Calculated properties

| compound | space group | system | method | remark | volume [Å³/atom] | expt. |
|---|---|---|---|---|---|---|
| CrO3 | Ama2, No. 40 | - | CHGNet 0.3.0+D3(BJ) (machine-learned potential) | - | 14 | volume 14.71 Å³/atom (diffraction) |
| TiPd5 | F-43m | - | EAM (force field) | - | 16 | - |
| CaMn2P2 | P-3m1, No. 164 | non-spin-polarized | GGA-PBEsol | - | 16 | - |
| Ti3Sn3N8 | P-6 | - | GGA-PBEsol | doubtful | 15 | - |
| Y2GeSnO7 | Cm, No. 8 | - | GGA-PBE | - | 15 | - |
| PdPt2Co3O6 | C2/m, No. 12 | +2.4% (001) biaxial strain | PET-OMat-S (machine-learned potential) | - | 11 | - |
| cubic perovskite PbSnO3 | - | uniaxially strained by +1% along [001] | GGA-PBEsol | - | 14 | unstrained PbSnO3 (Fd-3m): volume 15.39 Å³/atom (diffraction) |
| moissanite-6H (SiC) | - | -0.8% (0001) biaxial strain | GGA-PBE | - | 10 | unstrained SiC (6-layer polytype, P63mc): volume 10.36 Å³/atom (diffraction) |